Simulation summary

AsAlNSb [P3m1], on the lattice of InAlNSb | HSE06 | calculated band gap 0.00 eV
HgSe [P3221] | LDA | calculated band gap 1.17 eV; vs observed: HgSe (F-43m): band gap 0.0 eV (zero-gap material)
HfFe2Pd9 [P4/mmm], +2% biaxial strain in the (110) plane, other dimensions held | PBEsol | calculated band gap 0.00 eV
CuInSn [P4mm], at 4 GPa | PBEsol | calculated band gap 0.00 eV
Na2FeGeS4 [C2], spins parallel | LDA | calculated band gap 0.00 eV
LiSb3O4Br2 [#38] | rMGGAC | calculated band gap 2.11 eV
Cr2Pd3Pt3 [Fmmm], no spin | HSE06 | calculated band gap 0.00 eV
La3Ga5SnO14 [#150] | HSE06 | calculated band gap 5.20 eV; vs observed: band gap 4.6 eV (UV-vis absorption edge)
ZnV2O2F8 [#12], at 1 GPa | rev-vdW-DF2 | calculated band gap 3.08 eV
CaSiP2O8 [#15], -3.6% uniaxial strain along [001], other dimensions held | HSE06 | calculated band gap 7.91 eV
LaPd [#63] | PBEsol | calculated band gap 0.00 eV
Al6PAs5 [#146] | LC-ωPBE | calculated band gap 6.85 eV
KScSe2 [#127] | LAK | calculated band gap 1.38 eV
HfTa4C4P [#139] | PBEsol | calculated band gap 0.00 eV
Ir3Co4 [#160], -2% uniaxial strain along [1-100] | HSEsol | calculated band gap 0.00 eV
TaVNi12Ga2 [#139] | SG4 | calculated band gap 0.00 eV
HfZr3P4 [#164] | r2SCAN | calculated band gap 0.00 eV
Mo2S2SeTe, 2D sheet, +2.4% biaxial strain in its plane | HSE12s | calculated band gap 1.46 eV
monoclinic niobium(IV) telluride [#12], -1% biaxial strain in the (100) plane | BLYP | calculated band gap 0.00 eV; vs observed: unstrained NbTe2 (C2/m): band gap 0 eV (a metal, no gap)
Mg4Pd3Zn [#166] | WC | calculated band gap 0.00 eV
Nb3WCo2Ge3 [Amm2] | HISS | calculated band gap 0.00 eV
TaRh2Al5 [#8] | HSE06 | calculated band gap 0.00 eV
C5H8NO3PSe [#14] | r2SCAN+D3(BJ) | calculated band gap 2.31 eV
Ir8Si [#139], on the lattice of Ni8Si | PBEsol+SOC | calculated band gap 0.00 eV